DFT results

TaNb2Ge6 (C222) was studied in PET-MAD-S 1.6 (machine-learned potential), where its bulk modulus K equals 139 GPa. Within PBE0@PBE, an ultrathin sheet of ordered In0.125Ga0.875Se is found to have a calculated VBM–CBM gap of 3.52 eV. The (11-20) surface plane of NaSbTe2 (R-3m) (6.5 Å slab) was studied in PBEsol, where its average nearest-neighbor distance ⟨d_NN⟩ equals 3.041 Å, its separation of the film's two opposite outermost atomic planes equals 4.563 Å and its shortest nearest-neighbor distance equals 2.930 Å. Within HSE06@PBE, the (0001) surface plane of beta-Ge3N4 (P6_3/m) (7.7 Å slab) is found to have a calculated VBM–CBM gap of 2.05 eV. Within PBEsol, Hf substituting for Nb in TiNbCo4 (F-43m) (1 in 4) is found to have a unit-cell edge length a of 6.628 Å, an average bond length at the dopant site (16 nearest neighbors) of 2.806 Å and an atomic volume change ΔΩ/Ω_0 of 0.793 %. An In_{W} center (next to 6 S) in ordered WS1.5Te0.5 (P-3m1) (25% In doping) was studied in PBEsol (remark: doubtful), where its total spin magnetic moment of the cell equals 0.142 μB and its maximum local spin moment equals 0.036 μB. A Sb_{Sn} center in MgSnBi2 (R3m) (substitution level 1/7) was studied in PBE, where its unit-cell edge length a equals 4.864 Å, its c lattice constant equals 22.36 Å, its average bond length at the dopant site (4 nearest neighbors) equals 3.054 Å and its atomic volume change ΔΩ/Ω_0 equals -0.597 %. A Ta_{Sn} center in ordered Sn0.5Si0.5O2 (I4_1/amd) (16.7% Ta doping) was studied in PW91, where its calculated largest energy gap near the Fermi level equals 1.792 eV and its calculated energy separation between the highest filled and lowest empty states equals 0.000 eV. Within HSE06, a neutral Cr_{Mn} center in MnCr2S4 (I4_1/amd) (28-site supercell) (remark: doubtful: the step to a band edge, which was taken from another method's bands, may not hold here) is found to have a calculated energy separation between the highest filled and lowest empty states of 0.000 eV. The (110) surface plane of LiRh2As (Fm-3m) (10.3 Å slab) was studied in r²SCAN+rVV10, where its N(E) within ~0.2 eV of E_F equals 0.423 states/eV per atom. Sn substituting for V in tetragonal LaVO4 (I41/amd) (1 in 6) was studied in LDA (remark: doubtful: it includes the strain energy of another functional's geometry), where its ΔE_sub equals 6.92 eV. Within PBE+D3(BJ), ordered AlP0.5As0.5 (R3m) is found to have a bulk modulus K of 80 GPa. Within PBE, an Al_{Si} center in wurtzite-derived ZnSiN2 (substitution level 1/8) is found to have a unit-cell edge length a of 5.324 Å, a b-axis lattice constant of 6.330 Å, a c lattice constant of 5.080 Å, an average bond length at the dopant site (4 nearest neighbors) of 1.870 Å and an atomic volume change ΔΩ/Ω_0 of 1.261 %. The (10-10) surface plane of ThRh2 (P6_3/mmc) (8.1 Å slab) was studied in PBEsol, where its work function Φ equals 3.44 eV. When TaNO (P21/c) is measured, the smallest direct gap is 2.67 eV (powder, optical). Within HSE06@PBE, beta-TaNO (P2_1/c) is found to have a calculated direct band gap of 3.527 eV. The (010) surface plane of Ta2O5 (Pmmn) (19.7 Å slab) was studied in PBEsol (remark: doubtful: it includes the strain energy of another functional's geometry), where its surface formation energy equals 0.86 J/m2. An ultrathin sheet of BiSbOS2 was studied in SCAN (remark: doubtful: it includes the strain energy of another functional's geometry), where its mixing energy relative to isostructural Sb2OS2 and Bi2OS2 sheets equals 3.308 meV/atom. Within SevenNet-l3i5+D3(BJ) (machine-learned potential), a Pt_{Co} center in NbCoSn (I-4m2) ((001)-oriented, in-plane biaxial strain of -1.5%, 1 of 8 sites doped) is found to have a ΔE_sub of -0.40 eV. Within r²SCAN+rVV10, ordered W0.5Mo0.5N (P3m1) (at a (0001) biaxial strain of -1.6%) is found to have a N(E) within ~0.4 eV of E_F of 0.339 states/eV per atom. ordered Sc0.5In0.5N (C2/m) was studied in PET-MAD-S 1.6 (machine-learned potential) (remark: without LO-TO splitting), where its highest Γ-point phonon frequency equals 611 cm^-1. Within PBEsol, S substituting for Cl in Na3OCl (Pm-3m) (1 in 8) is found to have a total spin magnetic moment of the cell of 1 μB and a maximum local spin moment of 0.191 μB. MgSn2Zn3S3Se3 (P31m) was studied in PBE+D3(BJ), where its atomic volume equals 25.0 Å³/atom. Cs2SnI6 double perovskite was studied in LDA (VWN), where its calculated VBM–CBM gap equals 0.00 eV. A neutral V_{C} center (site 2 of 3) in Nb2Si3C5 (Cm) (30-atom simulation cell, with respect to the elemental phases) was studied in PET-OMat-S (machine-learned potential), where its E_form equals 0.83 eV. Within r²SCAN, a neutral H_{i} center in Ti3VO8 (Cmmm) (24-site supercell) (remark: doubtful: the average over energy may be far from the value at the Fermi level itself, and can even change the other way) is found to have a spin polarisation of the electronic states near the Fermi level of 96.58 %. Within r²SCAN+SOC, the (010) surface of Pt2GeSi (Pmc21) (18.3 Å film) is found to have a work function Φ of 4.71 eV. The (010) surface of TaW (Cmmm) (4.6 Å film) was studied in PET-OMAD-S (machine-learned potential), where its surface formation energy equals 2.90 J/m2. In experiments on ZnS (P63mc), the volume is 19.81 Å³/atom (diffraction). 2H-ZnS was studied in PET-OMAD-S (machine-learned potential), where its atomic volume equals 19.2 Å³/atom. Measurements on Al2O3 (phase not stated) find a mean surface energy of 0.9 J/m². The (100) surface plane of theta-Al2O3 (11.6 Å slab) was studied in WC (remark: doubtful: it includes the strain energy of another functional's geometry), where its surface formation energy equals 0.99 J/m2. The (0001) surface plane of TaGe2 (P6_222) (9.0 Å slab) was studied in PBE, where its N(E) within ~0.2 eV of E_F equals 0.835 states/eV per atom. A neutral Hf_{Ti} center in HfTi2N3 (P-3m1) (24-site supercell) was studied in PBE, where its mean outward relaxation of the nearest neighbours around the defect equals 0.030 Å and its maximum host-atom displacement equals 0.053 Å. Within PBEsol, the (100) surface plane of Ti2CN (Pmmn) (6.0 Å slab) is found to have an average nearest-neighbor distance ⟨d_NN⟩ of 1.987 Å, a separation of the film's two opposite outermost atomic planes of 4.547 Å and a shortest nearest-neighbor distance of 1.950 Å.